Computed values

BaTiO3 in P6_3/mmc, No. 194
functional: HSE03
calculated minimum direct band gap: 2.846 eV
observed: BaTiO3 (P4mm): smallest direct gap 3.05 eV (298 K, optical absorption)

Al5BN3P3 in Cm
functional: DFT (r2SCAN)
calculated minimum direct band gap: 0.631 eV

InAl2PAs2 in I-4m2, No. 119, under 2 GPa
functional: HSE06@PBE
calculated minimum direct band gap: 2.090 eV

TiPtS4 in C2/m, No. 12
functional: r2SCAN+rVV10
calculated minimum direct band gap: 0.469 eV

InGaTe2 in P-6m2, -0.8% biaxial strain in the (0001) plane
functional: PBE+D3(BJ)
calculated minimum direct band gap: 0.483 eV

GaAlAsP in Cm, +3% uniaxial strain along [100], other dimensions held
functional: DFT (LDA)
remark: doubtful: the result may owe much to the strain of another method's geometry
calculated minimum direct band gap: 1.137 eV

Zn6S5Te in Cm, No. 8, +2% [100] uniaxial strain, lateral dimensions fixed
functional: DFT (PBE)
calculated minimum direct band gap: 0.627 eV

Ba2ScTaO6 in Pmm2, No. 25
functional: DFT (PBEsol)
calculated minimum direct band gap: 1.245 eV
observed: Ba2ScTaO6 (Fm-3m): band gap 4.66 eV (powder, diffuse reflectance)

Li2TaNbO6 in C2, No. 5, -1.5% (001) biaxial strain
functional: DFT (PBE)
calculated minimum direct band gap: 3.807 eV

WSSe in P-3m1, -2.4% biaxial strain in the (0001) plane
functional: HSE06@PBE
calculated minimum direct band gap: 2.481 eV
observed: WSSe (alloy, P63/mmc): optical gap 1.77 eV (1 layer, micro-photoluminescence peak)

Zn3SSeTe in Cm, No. 8, -1.6% strain applied along the [010] axis
functional: HSE06@PBE
calculated minimum direct band gap: 1.787 eV

Ba2TiSnO6 in Pmm2, No. 25
functional: DFT (PBEsol)
calculated minimum direct band gap: 2.579 eV

HfSnO4 in Cmmm, No. 65, +2.4% strain applied along the [001] axis
functional: HSE06@PBE
calculated minimum direct band gap: 4.051 eV

ScBi2SbSe6 in R3m, No. 160
functional: rev-vdW-DF2
calculated minimum direct band gap: 0.410 eV

MgZn2S3 in P3m1
functional: HSE06@PBE
calculated minimum direct band gap: 3.534 eV

RbLiNb2O6 in R3, No. 146
functional: HSE06@PBE
calculated minimum direct band gap: 5.963 eV

TiSiO4 in P-42_1m, No. 113, same cell size and shape as GeSiO4
functional: HSEsol
calculated minimum direct band gap: 3.338 eV

wurtzite AlAs in P63mc
functional: hybrid DFT (HSE06)
calculated minimum direct band gap: 2.429 eV
observed: AlAs (F-43m): smallest direct gap 3.13 eV (Γ point)

GaAlO3 in R3c
functional: hybrid DFT (HSE06)
calculated minimum direct band gap: 5.523 eV
observed: GaAlO3 (alloy, R-3c): band gap 6.45 eV (film, XPS energy-loss onset)

Ba2ScNbO6 in Pmm2, No. 25, +1.2% (010) biaxial strain
functional: rev-vdW-DF2
calculated minimum direct band gap: 1.508 eV

YScIn2N4 in Pmm2, No. 25
functional: GW (G0W0@PBE)
calculated minimum direct band gap: 2.044 eV

1T-SnSe2 in P-3m1, No. 164, -1.5% strain applied along the [0001] axis
functional: hybrid DFT (HSE06)
calculated minimum direct band gap: 1.246 eV
observed: unstrained SnSe2 (P-3m1): smallest direct gap 1.62 eV (optical measurement)

Al2PSb in P3m1
functional: HSE06@PBE
calculated minimum direct band gap: 0.889 eV

PbTe in P6_3/mmc, No. 194
functional: DFT (LDA)
calculated minimum direct band gap: 0.942 eV
observed: PbTe (rocksalt, Fm-3m): smallest direct gap 0.32 eV (300 K)